compound & space group & case & expt. & functional & remark & result \\
\hline
LiAu$_{3}$ & I4/mmm & - & LiAu3 (Pm-3m): volume = 15.68 Å³/atom (diffraction) & PET-MAD-S 1.6 (machine-learned potential) & - & cell volume per atom 16.6 Å³ per atom \\
Mn$_{2}$VPb$_{2}$O$_{8}$ & P2$_{1}$/m & - & - & r²SCAN & - & net spin moment 0.54 μ_B/atom \\
GeBi4Te7 & P-3m1 & at 4 GPa & GeBi4Te7 (P-3m1) at ambient pressure: band gap = 0.21 eV (electrical resistivity) & LDA & - & calculated bandgap 0.25 eV \\
ordered HgS$_{0.5}$Se$_{0.5}$ & P6$_{3}$mc & - & - & SevenNet-l3i5 (machine-learned potential) & - & c$_{44}$ 11.26 GPa; Poisson's ratio from the Hill-averaged bulk and shear moduli 0.372; polycrystalline longitudinal sound velocity 2.917 km/s; polycrystalline transverse sound velocity 1.316 km/s; Debye temperature from elastic constants 143.8 K \\
InAlO3 & P63/mmc & at 3 GPa & - & GW (G0W0 from PBEsol) & - & calculated bandgap 4.24 eV \\
MoSSe & - & atomically thin sheet & - & HSEsol & doubtful & E$_{vac}$ − E$_{CBM}$ 3.50 eV \\
NbV$_{2}$MoS$_{6}$ & R3 & - & - & GGA-PBEsol & - & DOS near E$_{F}$ (about ±0.2 eV) 0.671 states/eV per atom; spin polarisation in the vicinity of the Fermi level 17.17 %; maximum local spin moment 0.422 μ_B \\
GeF$_{2}$ & P2$_{1}$2$_{1}$2$_{1}$ & +3% uniaxial strain along [001] & - & GGA-PBE & - & calculated direct gap E$_{g}$,dir 4.392 eV \\
cubic spinel Ge$_{3}$N$_{4}$ & - & +1% uniaxial strain along [110] & - & PBE+D3 & - & calculated bandgap 1.74 eV \\
geikielite (MgTiO3) & R-3 & at 3 GPa & MgTiO3 (R-3) at ambient pressure: volume = 10.26 Å³/atom (diffraction) & PET-OMAD-S+D3(BJ) (machine-learned potential) & - & cell volume per atom 9.8 Å³ per atom \\
Li2Ag2Sn2Sb3As & Fmm2 & -1.6% biaxial strain in the (100) plane & - & PET-OMat-S (machine-learned potential) & - & cell volume per atom 26.7 Å³ per atom \\
Ni$_{3}$Al$_{4}$ & C2/m & +1% uniaxial strain along [010] & - & GGA-PBE & - & DOS near E$_{F}$ (about ±0.2 eV) 0.502 states/eV per atom \\
Na$_{3}$In$_{2}$F$_{5}$ & I4/mmm & - & - & PW91 & - & reciprocal of the direction-averaged inverse hole effective mass 1.653 m₀ \\
defect pyrochlore CsW$_{2}$O$_{6}$ & - & - & a = 10.321 Å (single crystal, 250 K, synchrotron single-crystal X-ray diffraction) & GGA-PBE & - & unit cell dimension a 10.44 angstrom; density 6.970 g/cc; average nearest-neighbor distance ⟨d$_{NN}$⟩ 2.097 angstrom; shortest Cs nearest-neighbour distance 3.291 angstrom; maximum first-shell Cs–neighbour separation r$_{max}$ 3.291 angstrom \\
TiMo & R-3m & at 6 GPa & - & r²SCAN & - & relative change in volume ΔV/V$_{0}$ -3.264 % \\
Ti$_{2}$W$_{3}$Cu & C2 & at 12 GPa & - & GGA-PBEsol & - & DOS near E$_{F}$ (about ±0.2 eV) 1.001 states/eV per atom \\